First-principles data

[LDA] 2H-molybdenum diselenide: enthalpy of formation = -0.73 eV per atom; vs experiment: formation enthalpy = -234.4 kJ/mol (298 K, fluorine combustion calorimetry)
[PBEsol] Heusler Co2TiAl: enthalpy of formation = -0.64 eV per atom; vs experiment: formation enthalpy = -220 kJ/mol (powder, 298 K, high-temperature direct synthesis calorimetry)
[BEEF-vdW] LuFe2O4 in R-3m: enthalpy of formation = -2.06 eV per atom
[r2SCANh] smithsonite (zinc carbonate) in R-3c: enthalpy of formation = -1.60 eV per atom; vs experiment: formation enthalpy = -810.7 kJ/mol (298 K)
[vdW-DF3-opt2] γ-Ge3N4 in Fd-3m: enthalpy of formation = -0.09 eV per atom; vs experiment: Ge3N4 (phase not stated): formation enthalpy = -15.7 kcal/mol, or -0.0973 eV/atom (298 K)
[r2SCAN] dithallium tritelluride (Tl2Te3) in Cc: enthalpy of formation = -0.20 eV per atom; vs experiment: Tl2Te3 (C2/c): formation enthalpy = -90.2 kJ/mol (at 298 K, by electromotive force measurements)
[HSE06+D3] YFe3 in R-3m: enthalpy of formation = 0.03 eV per atom
[PBE+U] SmBiW2O9 in Pnma: enthalpy of formation = -2.46 eV per atom
[optB88-vdW] perovskite holmium cobaltite: enthalpy of formation = -2.62 eV per atom
[HSE06] sphalerite-type cadmium selenide: enthalpy of formation = -0.76 eV per atom; vs experiment: CdSe (wurtzite, P63mc): formation enthalpy = -34.6 kcal/mol (298 K)
[RPBE] PbBrF in P4/nmm (remark: it relaxed far from the starting structure): enthalpy of formation = -1.62 eV per atom
[HSE06] cubic perovskite CsCaCl3 in Pm-3m: enthalpy of formation = -2.45 eV per atom